Simulation summary

* VSnS2Se2 in P3m1, +2% biaxial strain in the (0001) plane: PBEsol calculated band gap 0.00 eV
* AlB3N2P2 in Imm2: PET-OMat-S+D3(BJ) (machine-learned potential) (remark: without LO-TO splitting) top optical phonon 1166 cm-1
* CoAg in P-6m2, #187: PBE volume 14.6 Å³/atom
* Au2CuIn3 in P-3m1, #164: SevenNet-l3i5 (machine-learned potential) elastic constant C44 15.21 GPa, Poisson's ratio (Hill average) 0.419, longitudinal speed of sound in a polycrystal 2.865 km/s, transverse speed of sound in a polycrystal 1.068 km/s, elastic Debye temperature 128.8 K
* CsO in Immm: PBE (remark: without LO-TO splitting) top optical phonon 788 cm-1; vs measured: highest zone-centre phonon 742 cm⁻¹ (by Raman scattering)
* SiO2 in I4/mmm, #139, under biaxial strain of +1.5% in the (001) plane, other dimensions fixed: non-SCC DFTB (tight binding) energy relative to the unstrained cell 6.663 meV/atom, mean in-plane stress, positive in tension 4.163 GPa
* SnO in Cmc21, #36: r²SCAN+rVV10 (remark: doubtful: it includes the strain energy of another functional's geometry) energy of formation -1.34 eV/atom; vs measured: SnO (P4/nmm): formation enthalpy -285.8 kJ/mol (298 K)
* HgSb4 in P21/c: PBE bulk modulus 19 GPa
* NiAs-type CuSn in P63/mmc: PBEsol density 8.264 g/cm³, mean distance to the nearest neighbour 2.590 Å, lattice constant a 4.115 Å, lattice constant c 4.994 Å, mean distance from the Cu site to its 8 nearest neighbours 2.637 Å; vs measured: a = 4.198, c = 5.096 Å (NiAs type, 298 K)
* NaLaTi2O6 in P4/mmm, -1% biaxial strain in the (110) plane: PET-OMat-S+D3(BJ) (machine-learned potential) volume 11.6 Å³/atom
* EuPd2Ge2 in P4/nmm: PBE volume 19.6 Å³/atom
* ScGa2BP4 in Pm, #6, at a pressure of 4 GPa: LDA calculated band gap 0.44 eV
* nevskite (BiSe) in P-3m1, #164, +0.5% (0001) biaxial strain: r²SCAN+D3(BJ) energy relative to the unstrained cell 0.357 meV/atom, mean in-plane stress, positive in tension 0.395 GPa
* In3Ga3S2Se4 in Cm, -2.25% biaxial strain in the (001) plane: PBE+D3(BJ) volume 24.9 Å³/atom
* B4NPAs2 in Pmm2: PBE+D3(BJ) volume 14.6 Å³/atom
* CaAgCoAs2 in I-4m2, #119, -0.5% (001) biaxial strain: optB88-vdW net moment 0.00 μB/atom
* Mo3PtS8 in P-6m2, #187: LDA (VWN) density of states within about 0.4 eV of the Fermi level 0.253 states/eV per atom
* ZrTiN2 in P4/mmm, #123: WC (remark: without LO-TO splitting) top optical phonon 580 cm-1
* InGaAl2N4 in P-42m, #111: PET-OMat-S (machine-learned potential) (remark: without LO-TO splitting) top optical phonon 662 cm-1
* PbBi2TiO6 in R32, at 6 GPa: r2SCAN hole mass (harmonic mean over directions) 0.678 m_e
* Ta2O5 in I4/mmm, #139: HSE06@PBE calculated band gap 3.46 eV; vs measured: Ta2O5 (Amm2): band gap 4.0 eV (powder, diffuse reflectance)
* Sb2Te3, sheet, +1.6% uniaxial strain along a shortest lattice vector, other dimensions held: LDA ionization energy 5.14 eV
* CoPt3Si4 in Pm, #6: PBE density of states within about 0.2 eV of the Fermi level 0.289 states/eV per atom, shear modulus (Hill average) 80.06 GPa, Young's modulus (Hill average) 209.1 GPa
* Cd2STe in P3m1, #156, +4.5% (0001) biaxial strain: Stillinger-Weber (force field) volume 30.9 Å³/atom
* CdS in F-43m, #216, same cell size and shape as CdSe: PET-OMat-S (machine-learned potential) bulk modulus 26 GPa; vs measured: unstrained CdS (P63mc): bulk modulus 62 GPa
* NbMo2S3Se3 in P3m1, #156, +1.5% (0001) biaxial strain: PBE+D3(BJ) volume 19.1 Å³/atom
* NaLaRu2O6 in Amm2, #38, +3% (001) biaxial strain: r2SCAN density of states within about 0.2 eV of the Fermi level 0.354 states/eV per atom, spin polarisation near the Fermi level 5.75 %, largest spin moment on one atom 0.939 μB
* CdMnO2 in R-3m, #166, under biaxial strain of +2.4% in the (0001) plane, other dimensions fixed: PBEsol net moment 1.24 μB/atom
* AlSn in P63/mmc, #194: PBE density of states within about 0.2 eV of the Fermi level 0.457 states/eV per atom, mean Fermi velocity 10.71 10⁵ m/s
* SrPbRu2O6 in I-42m: PBEsol net moment 0.30 μB/atom
* TiMo3N4 in C2/m, #12: PBEsol density of states within about 0.2 eV of the Fermi level 0.391 states/eV per atom
* GeSe, freestanding sheet, in-plane strain: -1.5%, biaxial: PBEsol calculated band gap 0.76 eV